Calculated properties

In experiments on LaH2 (Fm-3m), the Debye temperature is 243 K. When fluorite-type LaH2 (space group Fm-3m) is calculated with r2SCAN, the elastic constant C44 is 51.88 GPa, the Poisson's ratio (Hill average) is 0.259, the longitudinal speed of sound in a polycrystal is 4.698 km/s, the transverse speed of sound in a polycrystal is 2.680 km/s and the elastic Debye temperature is 358.8 K.
When SrCaHf2O6 (space group P4/mmm) is calculated with SevenNet-0 (machine-learned potential), the elastic constant C44 is 67.69 GPa, the Poisson's ratio (Hill average) is 0.272, the longitudinal speed of sound in a polycrystal is 6.464 km/s, the transverse speed of sound in a polycrystal is 3.620 km/s and the elastic Debye temperature is 497.5 K.
When CuBr2 (space group P4/mmm) is calculated with GFN1-xTB (tight binding), the elastic constant C44 is -1.96 GPa.
When TiIrCoAl (space group P4mm) is calculated with SevenNet-0 (machine-learned potential), the elastic constant C44 is 72.29 GPa, the Poisson's ratio (Hill average) is 0.388, the longitudinal speed of sound in a polycrystal is 5.280 km/s, the transverse speed of sound in a polycrystal is 2.257 km/s and the elastic Debye temperature is 319.5 K.
We ran BLYP on Cd2SeTe (space group P3m1) and found that its elastic constant C44 is 11.17 GPa, its Poisson's ratio (Hill average) is 0.341, its longitudinal speed of sound in a polycrystal is 3.199 km/s, its transverse speed of sound in a polycrystal is 1.571 km/s and its elastic Debye temperature is 160.4 K.
We ran PET-OMat-S (machine-learned potential) on AlLiSe2 (space group R3m) and found that its elastic constant C44 is 11.46 GPa.
We ran rigid-ion Morse (force field) on Zr2GeO6 (space group P-3m1) and found that its elastic constant C44 is 238.9 GPa.
In experiments on HfN (Fm-3m), the C44 is 150 GPa (rock salt), the Poisson's ratio is 0.25 (cubic) and the Debye temperature is 291 K (NaCl type, 298 K, diffraction, X-ray Debye-Waller factors). When δ-HfN is calculated with LDA, the elastic constant C44 is 131.0 GPa, the Poisson's ratio (Hill average) is 0.255, the longitudinal speed of sound in a polycrystal is 6.152 km/s, the transverse speed of sound in a polycrystal is 3.529 km/s and the elastic Debye temperature is 522.9 K.
Experiment gives Mo (Im-3m) a C44 of 109.2 GPa (bcc, 298 K), a Poisson's ratio of 0.3 (bcc, polycrystal, from sound speeds), a longitudinal speed of sound of 6485 m/s (bcc, polycrystal), a transverse speed of sound of 3.35 km/s (polycrystal, 295 K) and a Debye temperature of 450 K (bcc). We ran r2SCAN on Mo and found that its elastic constant C44 is 106.1 GPa, its Poisson's ratio (Hill average) is 0.299, its longitudinal speed of sound in a polycrystal is 6.600 km/s, its transverse speed of sound in a polycrystal is 3.535 km/s and its elastic Debye temperature is 469.4 K.
When Cd4Zn4Te7Se (space group P3m1) is calculated with Stillinger-Weber (force field), the elastic constant C44 is 19.23 GPa.
When Mn2FeO3 (space group P-3m1) is calculated with SevenNet-l3i5 (machine-learned potential), the elastic constant C44 is 27.63 GPa, the Poisson's ratio (Hill average) is 0.412, the longitudinal speed of sound in a polycrystal is 6.594 km/s, the transverse speed of sound in a polycrystal is 2.547 km/s and the elastic Debye temperature is 382.4 K.
When IrCu2Ni (space group P3m1) is calculated with MACE-MPA-0 (machine-learned potential), the elastic constant C44 is 57.84 GPa, the Poisson's ratio (Hill average) is 0.335, the longitudinal speed of sound in a polycrystal is 4.826 km/s, the transverse speed of sound in a polycrystal is 2.407 km/s and the elastic Debye temperature is 345.8 K.
We ran LDA on NbTa2N3 (space group R32) and found that its elastic constant C44 is 259.8 GPa, its Poisson's ratio (Hill average) is 0.220, its longitudinal speed of sound in a polycrystal is 7.361 km/s, its transverse speed of sound in a polycrystal is 4.410 km/s and its elastic Debye temperature is 664.5 K.
When Ru (P63/mmc) is measured, the longitudinal speed of sound is 6.75 km/s (single crystal) and the transverse speed of sound is 3.93 km/s (single crystal, 295 K). When Ru (hcp, P63/mmc) is measured, the Poisson's ratio is 0.25. When Ru (hexagonal, P63/mmc) is measured, the Debye temperature is 600 K (approximate). We ran rev-vdW-DF2 on Ru (space group Fm-3m) and found that its elastic constant C44 is 248.1 GPa, its Poisson's ratio (Hill average) is 0.259, its longitudinal speed of sound in a polycrystal is 6.828 km/s, its transverse speed of sound in a polycrystal is 3.896 km/s and its elastic Debye temperature is 540.5 K.
We ran PBEsol on Mn (space group Fm-3m) and found that its elastic constant C44 is 193.8 GPa.
We ran PET-OMat-S (machine-learned potential) on Ti5TaC4Si2 (space group P-3m1) and found that its elastic constant C44 is 141.9 GPa.